Simulation summary

MACE-MPA-0 (machine-learned potential) predicts that ordered MgSnS₀.₅Se₁.₅ [Pmm2] (remark: without LO-TO splitting) has a highest phonon wavenumber at q = 0 (without LO–TO splitting) of 219 cm-1.
DFT (LDA) gives WZrS₂Se₂ [P3m1] an electronic density of states near the Fermi level (within about 0.2 eV) of 0.291 states/eV per atom.
DFT-PBEsol predicts that CaAu₂ [Imma] has an a of 4.586 angstrom, a cell length b of 6.980 angstrom, a unit cell dimension c of 8.145 angstrom, a D_calc of 11.06 g/cm^3 and a ⟨dNN⟩ of 2.845 angstrom. Experimentally, it has a = 4.6, b = 7.085, c = 8.055 Å (diffraction, on the paper's own axes).
TASK predicts that Mg₂RhAl₃ [P6₃/mmc] has a theoretical energy band gap of 0.00 eV.